First-principles data

[vdW-DF2] Sc6WO12 in R-3: mean atomic volume = 12.1 Å^3/atom; vs lab value: volume = 11.66 Å³/atom (diffraction)
[MACE-MPA-0 (machine-learned potential)] PdPtSr4 in #2: mean atomic volume = 40.2 Å^3/atom
[DFT (r2SCAN)] silver aluminum diselenide in #115, (001) in-plane biaxial strain of +0.75%: mean atomic volume = 24.7 Å^3/atom; vs lab value: unstrained AgAlSe2 (I-42d): volume = 23.83 Å³/atom (diffraction)
[hybrid DFT (HSE06)] TiW4C5 in #38: mean atomic volume = 10.3 Å^3/atom
[MACE-MPA-0 (machine-learned potential)] PbNa2GeCl6 in #146: mean atomic volume = 29.2 Å^3/atom
[MACE-MPA-0+D3(BJ) (machine-learned potential)] 2-manganese tetraphosphide: mean atomic volume = 13.8 Å^3/atom; vs lab value: volume = 14.61 Å³/atom (diffraction)
[r²SCAN+D3(BJ)] Mg2SO in Cmmm: mean atomic volume = 17.1 Å^3/atom
[SevenNet-l3i5 (machine-learned potential)] NiPt2Co in #10, (001) in-plane biaxial strain of +1.2%: mean atomic volume = 13.8 Å^3/atom